{"formula": "zinc-blende CdTe", "sg": "F4̄3m", "case": "under +1.12% shear between [001] and [110]", "xc": "DFT-r2SCAN", "E_strain [meV/atom]": 0.274, "shearing stress [GPa]": 0.222}
{"formula": "tetragonal ZrO₂", "case": "+1% axial strain in the [001] direction", "xc": "rigid-ion Morse (force field)", "remark": "doubtful", "V/N [Å3/atom]": 11.1, "expt.": "unstrained ZrO2 (P42/nmc): volume 11.13 Å³/atom (diffraction)"}
{"formula": "rhombohedral Ti₃MoCN₃", "sg": "R3m", "xc": "DFT-r2SCAN", "V/N [Å3/atom]": 9.8}
{"formula": "tetragonal SrPtSn₂Si", "sg": "I4mm", "case": "in the unit cell of BaPtSn₂Si", "xc": "PET-OMat-S (machine-learned potential)", "lowest zone-center optical phonon frequency (negative if imaginary) [cm⁻¹]": 67.52}